Simulation summary

Compound & Space group & Functional & Remark & Result & experiment \\
\hline
GaMoB & Cmmm, no. 65 & DFT (r2SCAN) & - & theoretical density 7.43 g/cm3; cohesive energy E$_c$ 5.18 eV/atom; density of states at the Fermi energy 0.363 per eV per atom & - \\
Ti4OsCu & Cmmm & HSE06+D3 & - & volume per atom 14.3 Å³/atom & - \\
SnInAu$_2$ThY & P$\bar{4}$m2, no. 115 & DFT (r2SCAN) & - & calculated electronic band gap 0.23 eV & - \\
Bi$_3$InMnSc & P3m1, no. 156 & r²SCAN+rVV10 & - & volume per atom 27.1 Å³/atom & - \\
ZrSr$_2$Se$_4$ & Pbca, no. 61 & DFT (r2SCAN) & - & net spin moment 0.00 μB/atom & - \\
CrTi$_3$C$_4$ & Cmmm, no. 65 & DFT (r2SCAN) & the magnetic order is undecided & net spin moment 0.22 μB/atom & - \\
ThCr2Si2-type Co$_2$SrP$_2$ & - & DFT (r2SCAN) & - & volume per atom 16.5 Å³/atom & volume = 16.71 Å³/atom (diffraction) \\
CuAs$_2$O$_6$ & C2/m, no. 12 & r²SCAN+U & - & volume per atom 9.9 Å³/atom & - \\
Ru$_2$CaO$_6$ & Pnma, no. 62 & DFT (r2SCAN) & - & net spin moment 0.00 μB/atom & - \\
Nb$_3$K$_2$SbO$_{11}$ & R$\bar{3}$c, no. 167 & DFT (r2SCAN) & - & formation energy per atom -2.57 eV/atom & - \\
Sc$_3$GdO$_6$ & R$\bar{3}$m, no. 166 & DFT (r2SCAN) & - & volume per atom 12.3 Å³/atom & - \\
K$_{15}$BiO$_{20}$P$_4$ & I$\bar{4}$, no. 82 & DFT (r2SCAN) & - & formation energy per atom -2.17 eV/atom & - \\
Rh$_2$Mn$_2$C & P4/mmm, no. 123 & DFT (r2SCAN) & - & theoretical density 8.45 g/cm3; E$_{compound}$ − E$_{competing}$ phases 156 meV/atom; cohesive energy E$_c$ 5.17 eV/atom; density of states at the Fermi energy 0.41 per eV per atom & - \\
GeN & P2$_1$/m, no. 11 & DFT (r2SCAN) & - & formation energy per atom -0.07 eV/atom & - \\
Sc$_3$LaO$_6$ & P6$_3$/m, no. 176 & DFT (r2SCAN) & - & net spin moment 0.00 μB/atom & - \\
Be$_4$CuO$_5$ & Ama2, no. 40 & r²SCAN+U & - & largest local moment 0.64 Bohr magnetons; J$_s$ 0.00 T; lowest energy among non-FM spin configurations, referenced to FM -27 meV per magnetic atom & - \\